rhombohedral CsGeCl3 (R3m, No. 160), constrained to the CsGeBr3 lattice
functional: GW (G0W0 from PBE)
calculated lowest direct band-gap energy E_dir: 3.476 eV

half-Heusler TiCoSb, (111) biaxial strain, ε = -1%
functional: PBE
calculated band gap: 1.1 eV

IrNiCuAl3 (Cmcm, No. 63)
functional: SevenNet-0 (machine-learned potential)
remark: without LO-TO splitting
highest phonon wavenumber at q = 0 (without LO–TO splitting): 357 cm⁻¹

PbSnO3 (Amm2)
functional: PET-MAD-S 1.6 (machine-learned potential)
lowest ω_opt(Γ) (< 0 if imaginary): -59.87 cm⁻¹

SrPbPI (Pmm2, No. 25)
functional: PBE+D3
formation enthalpy: -0.7 eV per atom

cubic CsI
functional: LAK
calculated lowest direct band-gap energy E_dir: 4.562 eV
experimental value: band gap = 6.4 eV

H4CoO2BrCl (Cm)
functional: MS2
total magnetic moment per atom: 0.3 μ_B/atom

rock-salt NbC (Fm-3m)
functional: optB88-vdW
average DOS within approximately ±0.2 eV of the Fermi level: 0.382 states/eV per atom
Fermi velocity averaged over the Fermi surface: 7.784 10⁵ m/s

Sc2Ge2Se2S3 (P3m1, No. 156), (0001) biaxial strain, ε = +0.5%
functional: rVV10
strain-induced change in total energy: 0.371 meV per atom
avg. in-plane stress (+ = tension): 0.584 GPa

cubic LaAlO3 (Pm-3m)
functional: LAK
lowest ω_opt(Γ) (< 0 if imaginary): 168.2 cm⁻¹

Si7C3Ge4 (Imm2, No. 44)
functional: PET-OMAD-S (machine-learned potential)
cell volume per atom: 16 Å^3/atom

Ga4PN3 (P-43m, No. 215), at a pressure of 15 GPa
functional: PBE+D3(BJ)
cell volume per atom: 12 Å^3/atom

L12 NbCo3, (001) biaxial strain, ε = -3%
functional: AM05
average DOS within approximately ±0.2 eV of the Fermi level: 1.053 states/eV per atom
Fermi velocity averaged over the Fermi surface: 2.598 10⁵ m/s
strain-induced change in total energy: 27.38 meV per atom
avg. in-plane stress (+ = tension): -13.70 GPa

Hf3ZrS6Se2 (Pm, No. 6), (001) biaxial strain, ε = +4.5%
functional: optB86b-vdW
electron effective mass: 0.63 m₀

HfZr2TiN4 (Pmm2, No. 25), (001) biaxial strain, ε = +1%
functional: PBEsol
calculated band gap: 0.0 eV

Ce2SnS5 (Pbam, No. 55)
functional: LDA
cell volume per atom: 20 Å^3/atom

GaAl3O6 (Cm), -0.8% uniaxial strain along [001]
functional: PBE
electron effective mass: 0.35 m₀

GaAlAsSb (Pm, No. 6)
functional: PBE
formation enthalpy: -0.3 eV per atom

CsCl-type RbBr (Pm-3m), +1.5% uniaxial strain along [110]
functional: r²SCAN
cell volume per atom: 35 Å^3/atom
experimental value: unstrained RbBr (Fm-3m): volume = 40.65 Å³/atom (diffraction)

Mg4SSeTe2 (Aem2, No. 39)
functional: LDA
remark: doubtful
harmonic mean of the directional hole effective masses: 0.661 m₀

PdPt3Ge4 (Pm, No. 6), (010) biaxial strain, ε = +0.75%
functional: PBE
calculated band gap: 0.0 eV

Ti6GaSn (P-6m2)
functional: PBE
formation enthalpy: -0.3 eV per atom

ZnMgSeTe (P3m1)
functional: r²SCAN
harmonic mean of the directional hole effective masses: 0.442 m₀

hexagonal GeSb4Te7 (P-3m1), +1% biaxial strain in the (0001) plane
functional: HSE06@PBE
remark: doubtful: the step to a band edge, which was taken from another method's bands, may not hold here
calculated band gap: 0.2 eV
experimental value: GeSb4Te7 (amorphous): optical gap = 0.5 eV (film, optical transmission)

1T-PtSe2 (P-3m1), -3% biaxial strain in the (0001) plane, other dimensions held
functional: optB88-vdW
remark: doubtful: it relaxed to a cell whose proportions differ from the given one's by over 8%; without LO-TO splitting
highest phonon wavenumber at q = 0 (without LO–TO splitting): 223 cm⁻¹

Ta2O5 (Pmm2, No. 25), -3.6% axial strain in the [010] direction
functional: PBEsol
unit cell dimension a: 3.828 angstrom
b lattice parameter: 7.043 angstrom
c: 6.281 angstrom
ρ: 8.667 g/cm^3
average nearest-neighbor distance: 1.929 angstrom
shortest O–X distance (X in the first shell): 1.923 angstrom
experimental value: unstrained Ta2O5 (β (orthorhombic)): density = 8.18 g/cm³ (296 K)

BaSrRu2O6 (Imm2, No. 44)
functional: PBEsol
total magnetic moment per atom: 0.3 μ_B/atom

KLaV2O7 (P4/mmm, No. 123)
functional: PBE+U
maximum site-projected spin moment: 0.000 Bohr magnetons

Ni2CuSn (P3m1, No. 156), (0001) biaxial strain, ε = -4.5%
functional: r²SCAN
cell volume per atom: 12 Å^3/atom
experimental value: unstrained Ni2CuSn (Fm-3m): volume = 13.05 Å³/atom (diffraction)

Co2Ni2Cu (R3m), +0.75% biaxial strain in the (0001) plane
functional: LDA
average DOS within approximately ±0.2 eV of the Fermi level: 1.053 states/eV per atom
spin polarisation of the electronic states near the Fermi level: -68.36 %
maximum site-projected spin moment: 1.628 Bohr magnetons
strain-induced change in total energy: 1.428 meV per atom

Cu2ZnGeSe4 (I-42m, No. 121), constrained to the Cu2ZnGeS4 lattice
functional: PBEsol
calculated lowest direct band-gap energy E_dir: 0.311 eV
experimental value: unstrained Cu2ZnGeSe4 (I-4): band gap = 1.38 eV (powder, diffuse reflectance)

TaAl12 (Im-3, No. 204)
functional: PBEsol
average DOS within approximately ±0.4 eV of the Fermi level: 0.466 states/eV per atom